Simulation summary

| compound | space group | case | expt. | theory | remark | result |
|---|---|---|---|---|---|---|
| NiAl | #38 | - | - | r2SCAN | - | N(E) within ~0.2 eV of EF 0.596 states/eV per atom |
| Rb₂CuAgZn₂Se₄ | #12 | - | - | LDA | doubtful | orientationally averaged effective hole mass (harmonic average) 0.802 m0 |
| Zr₄IrCu | #65 | - | - | r2SCAN | without LO-TO splitting | highest phonon wavenumber at q = 0 (without LO–TO splitting) 231 cm-1 |
| FrCsAg₂Te₂ | #164 | - | - | PET-MAD-S 1.6 (machine-learned potential) | - | atomic volume 39 Å³ per atom |
| In₂Ga₂N₃Sb | #6 | - | - | r2SCAN | - | N(E) within ~0.4 eV of EF 0.116 states/eV per atom |
| SrGa₂O₄ | #62 | - | - | r2SCAN+D3(BJ)-ATM | - | orientationally averaged effective hole mass (harmonic average) 1.418 m0 |
| RbAgGaF₅ | #47 | - | - | r2SCAN+D4 | - | effective mass of electrons 0.61 m0 |
| Li₂YO₆I | #148 | P = 8 GPa | - | r2SCAN | - | lowest zone-center optical phonon frequency (negative if imaginary) 168.6 cm-1; mean clamped-ion dielectric constant 3.410; mean long-wavelength refractive index 1.847; double refraction (ne − no) 0.026 |
| Cd2Hg2STe3 | Pmm2 | - | - | r2SCANh | - | calculated bandgap energy 0.6 eV |
| K₄ZnSb₂ | #166 | - | - | B1WC | - | calculated lowest direct band-gap energy E_dir 1.715 eV |
| Nb₂V₃Al | #166 | (11-20) in-plane biaxial strain of +2.4%, no out-of-plane cell relaxation | - | r2SCAN | - | N(E) within ~0.2 eV of EF 1.061 states/eV per atom; strain energy 20.82 meV atom⁻¹; half-trace of the in-plane stress tensor (compression negative) 8.598 GPa |
| TiAl3-type VPt₃ | - | under biaxial strain of +3% in the (100) plane | unstrained VPt3 (phase not stated): ordered moment = 1 μB (for V, 1.7 K, atomically ordered) | r2SCAN | - | N(E) within ~0.2 eV of EF 0.766 states/eV per atom; Fermi-surface average of vF 3.983 10⁵ m/s; spin polarization P close to the Fermi level 42.52 %; maximum atom-resolved spin moment 1.347 μ_B; strain energy 25.23 meV atom⁻¹; half-trace of the in-plane stress tensor (compression negative) 8.472 GPa |
| ordered TlGaS₁.₅Te₀.₅ | #156 | - | - | HISS | - | calculated bandgap energy 0.9 eV |
| Cs₂CoClF₅ | #107 | - | - | HSE06 | doubtful | orientationally averaged effective hole mass (harmonic average) 1.856 m0 |
| SrInAlTe₄ | #125 | - | - | DD-r2SCANH | - | calculated bandgap energy 1.8 eV |
| VS | Pnma | +1% biaxial strain in the (001) plane | unstrained VS (Pnma): volume = 14.11 Å³/atom (diffraction) | PBEsol | - | atomic volume 13 Å³ per atom |